Computed values

crystal & space group & system & functional & remark & result & experiment \\
\hline
Pb$_2$ZnN$_2$ & I4/mmm & at 10 GPa & PBEsol & - & length of lattice vector a 3.661 Å; volumetric mass density 10.72 g/cm³; ⟨d$_{NN}$⟩ 2.026 Å; relative volume change -12.37 % & - \\
SrSnHf$_2$O$_6$ & P4/mmm & - & PBEsol & - & mean atomic volume 13.7 Å^3/atom & - \\
SrMn$_2$As$_2$ & P-3m1 & spins alternating (11-20) planes & HSE06 & - & theoretical E$_g$ 0.99 eV & - \\
ordered AlAs$_{0.6}$Sb$_{0.4}$ & C2 & - & PET-OMAD-S+D3(BJ) (machine-learned potential) & without LO-TO splitting & top zone-centre optical mode 353 cm^-1 & - \\
LuYbAl2O6 & P-3m1 & - & MACE-MPA-0 (machine-learned potential) & - & compression modulus 156 GPa & - \\
Mg$_2$PCl & P3m1 & - & PBE & without LO-TO splitting & top zone-centre optical mode 339 cm^-1 & - \\
BiSbTe3 & P3m1 & +3% uniaxial strain along [11-20] & LDA & doubtful: the gap is so narrow that the bands may be crossed or inverted & theoretical min. direct gap 0.100 eV & - \\
LaBiRu$_2$O$_6$ & P4/mmm & - & PBEsol & - & density of states within about 0.2 eV of the Fermi energy 0.804 states/eV per atom; spin polarization P close to the Fermi level -24.00 %; highest spin moment of any atom 0.354 μB & - \\
AlB5N6 & P-6m2 & at 1 GPa & LDA & - & theoretical min. direct gap 3.570 eV & - \\
VReS₂Te₂ & P-6m2 & - & PET-OMat-S (machine-learned potential) & doubtful: it includes the strain energy of another functional's geometry & formation energy from the elements -0.22 eV per atom & - \\
GeMoCSn & P3m1 & - & PBE & - & mean atomic volume 18.7 Å^3/atom & - \\
titanium orthosilicate & P2$_1$ & - & PBEsol & doubtful: it relaxed to a cell whose proportions differ from the given one's by over 8% & formation energy from the elements -2.87 eV per atom & - \\
RuCu & P-6m2 & - & PBEsol & - & mean atomic volume 12.7 Å^3/atom & - \\
6H-zinc sulfide & - & - & PBE & - & lowest zone-centre optic mode frequency (negative when imaginary) 37.11 cm^-1 & - \\
ordered Al$_{0.5}$In$_{0.5}$GaO$_3$ & P-3m1 & -1% biaxial strain in the (0001) plane & GLLB-SC & - & m$_e$* 0.33 m_e & - \\
HgZn$_5$S$_4$Se$_2$ & Cm & +0.5% biaxial strain in the (001) plane & PBE & - & directionally averaged hole effective mass (harmonic mean) 0.347 m_e; strain energy E$_s$ 0.423 meV atom⁻¹; average in-plane stress (tensile positive) 0.605 GPa & - \\
Ga3AlO6 & Cm & +3% biaxial strain in the (001) plane & LDA & - & theoretical E$_g$ 1.86 eV & Al0.5Ga1.5O3 (alloy, monoclinic beta, C2/m): band gap 5.15 eV (film, XPS energy loss onset) \\
VNbS4 & Cmmm & at 2 GPa & PBEsol & - & maximum distance from Nb to its first-shell neighbors 2.460 Å; relative volume change -1.695 % & - \\
Hf$_2$Zr$_3$CN$_4$ & R-3m & +1% biaxial strain in the (0001) plane & r2SCAN & - & density of states within about 0.2 eV of the Fermi energy 0.311 states/eV per atom; strain energy E$_s$ 3.448 meV atom⁻¹; average in-plane stress (tensile positive) 4.854 GPa & - \\
GeSi$_2$O$_6$ & C222 & at 12 GPa & PBE+D3(BJ) & - & m$_e$* 0.58 m_e & - \\
Ga$_4$As$_3$Bi & Pmm2 & - & LDA & - & density of states within about 0.2 eV of the Fermi energy 0.022 states/eV per atom & - \\
AuSbO$_2$ & R-3m & - & MACE-MPA-0 (machine-learned potential) & - & elastic stiffness c44 10.63 GPa; Hill-averaged Poisson ratio 0.403; aggregate compressional wave velocity V$_P$ 3.379 km/s; transverse elastic wave velocity in the polycrystal 1.360 km/s; Debye temperature derived from elastic moduli 176.1 K & - \\
rock-salt magnesium selenide & Fm-3m & -1.2% biaxial strain in the (111) plane & HSE06@PBE & - & theoretical E$_g$ 2.67 eV & unstrained MgSe (zinc blende, F-43m): band gap 4.05 eV (300 K) \\
GeSb$_2$S$_2$Te$_2$ & R3m & +2% biaxial strain in the (0001) plane & LDA & without LO-TO splitting & top zone-centre optical mode 229 cm^-1 & - \\
Li2AgAl & F-43m & - & PBEsol & - & density of states within about 0.2 eV of the Fermi energy 0.322 states/eV per atom; Fermi velocity averaged over the Fermi surface 9.978 10⁵ m/s; G$_{VRH}$ 30.68 GPa; polycrystalline Young's modulus (Hill) 77.86 GPa; elastic stiffness c11 74.54 GPa; elastic stiffness c12 46.96 GPa & - \\
rhombohedral Ba$_2$BiTaO$_6$ & - & -3% biaxial strain in the (0001) plane & HSE06@PBE & - & theoretical E$_g$ 3.65 eV & Ba2BiTaO6 (R-3): band gap 3.2 eV (film, 40 nm, optical absorption) \\
MoSSe & - & nanosheet, +1.6% uniaxial strain in its plane, at right angles to a shortest lattice vector & MACE-MPA-0 (machine-learned potential) & - & strain energy E$_s$ 3.054 meV atom⁻¹; in-plane uniaxial stress (+ tensile, − compressive) 1.947 N/m & - \\
YAu$_2$ & I4/mmm & - & MS2 & doubtful: it includes the strain energy of another functional's geometry & formation energy from the elements -0.87 eV per atom & formation enthalpy -253.8 kJ/mol (high-temperature direct synthesis calorimetry) \\
CuBiPCl & Pmn21 & - & PW91 & - & Debye temperature derived from elastic moduli 156.3 K & - \\
BaGaGeH & P3m1 & on the lattice of SrGaGeH & PBEsol & - & compression modulus 73 GPa & - \\
In5Sn & C2/m & - & PBE & - & mean atomic volume 28.0 Å^3/atom & - \\
AgAsO$_2$ & C2 & +1% uniaxial strain along [001] & PBEsol & - & static ε$_r$ 9.1 & - \\